Within PBE0, Al₂LaO₆Sc [P3̄m1] ((101̄0) plane strained biaxially by +0.5%) is found to have a calculated E_g^dir of 6.057 eV.
Within DFT-PBE, CoTa₂ [I4/mcm] ((001) plane strained biaxially by +1%) is found to have a perpendicular strain ε_⊥ along the (001) normal of -0.783 %.
zirconium titanate (ZrTiO₄) [I4̄m2] was studied in r2SCAN+rVV10, where its calculated VBM–CBM gap equals 2.6 eV. Experiment gives ZrTiO4 (alloy, Pbcn) a band gap of 3.65 eV (diffuse reflectance at room temperature).
HfTiSiGe [Pm] (-3% biaxial strain in the (001) plane) was studied in DFT-PBEsol (remark: doubtful), where its strain energy per atom equals 23.96 meV atom⁻¹.
AlCTaZr [P6₃mc] was studied in DFT (LDA), where its atomic volume equals 15 Å³ per atom.
Within DFT-PBE, magnesium acetylide (MgC₂) [I4/mmm] is found to have a calculated VBM–CBM gap of 2.1 eV.
YAlPAs [R3m] (on the lattice of InAlPAs) was studied in SCAN, where its calculated VBM–CBM gap equals 1.9 eV.
Within DFT-PBEsol, Ge₇Si [P3m1] is found to have a ΔE_f of 0.0 eV atom⁻¹.
R8 silicon was studied in PET-OMAD-S (machine-learned potential), where its lowest optical phonon frequency at Γ (imaginary shown as negative) equals 115.2 1/cm.
Within DFT-PBEsol, Ge₂N₈SiSn₃ [Pm] ((001) plane strained biaxially by +1%) is found to have an atomic volume of 14 Å³ per atom.
InGa3S4 [P3m1] (on the lattice of InGa3Se4) was studied in PBE+D3(BJ), where its average distance from each atom to its closest neighbor equals 2.453 Å and its S-site bond length averaged over the 3 nearest neighbours equals 2.453 Å.
tetragonal BaTiO3 [P4mm] was studied in PBE+U (remark: doubtful; without LO-TO splitting), where its highest optical phonon frequency at Γ equals 465 1/cm. When it is measured, the highest zone-centre phonon is 519 cm⁻¹ (polycrystal, Raman).
Al₂BaHfO₆ [R32] was studied in DFT (LDA), where its ΔE_f equals -3.3 eV atom⁻¹.
Within DFT-PBE, CuAu-type NiPt (collinear AFM, moments changing sign from one (001) plane to the next) is found to have a total magnetic moment per atom of 0.0 μB/atom. Experiment gives Ni0.5Pt0.5 (alloy, Fm-3m) a saturation moment per atom of 0.22 μB (average moment per atom).
scandium aluminate (ScAlO₃) [R3m] (uniaxially strained by +2% along [112̄0]) was studied in rev-vdW-DF2, where its atomic volume equals 11 Å³ per atom. When unstrained ScAlO3 (Pnma) is measured, the volume is 9.30 Å³/atom (293 K, diffraction).
Within PET-MAD-S 1.6 (machine-learned potential), GaIn₂Sb₃ [P3m1] is found to have a lowest optical phonon frequency at Γ (imaginary shown as negative) of 35.51 1/cm.
lithium ditungstate (Li₂W₂O₇) [P1̄] ((001) plane strained biaxially by +1%) was studied in DFT-PBEsol, where its average electron effective mass equals 3.34 m_0.
Within HSE06@PBE, alpha-silicon nitride ((101̄0) plane strained biaxially by -1%) is found to have a calculated E_g^dir of 6.086 eV. In experiments on unstrained Si3N4 (P31c), the optical gap is 5.6 eV (powder, diffuse reflectance edge).
Fe6PtNi [P4/mmm] (-1.5% uniaxial strain along [100], other dimensions held) was studied in DFT-PBE, where its total magnetic moment per atom equals 2.2 μB/atom.
Within PBE+D3(BJ), GaIn₃O₆ [R32] (remark: doubtful: it includes the strain energy of another functional's geometry) is found to have an energy per atom referenced to the R3 atomic arrangement of 1.106 meV atom⁻¹.
B₂Co₂La [I4/mmm] was studied in SevenNet-l3i5 (machine-learned potential), where its atomic volume equals 13 Å³ per atom.
Nb4VC2N3 [P-6m2] was studied in rSCAN, where its DOS within ~0.2 eV of E_F equals 0.493 states/eV per atom.
Within GW (G₀W₀@PBE), Bi2TiWO8 [C2] is found to have a calculated VBM–CBM gap of 3.0 eV.
Within MACE-MPA-0 (machine-learned potential), In₂N₅Sc₂Y [Immm] ((100) plane strained biaxially by -1%) is found to have a strain energy per atom of 2.795 meV atom⁻¹ and a mean biaxial stress (tension positive) of -3.493 GPa.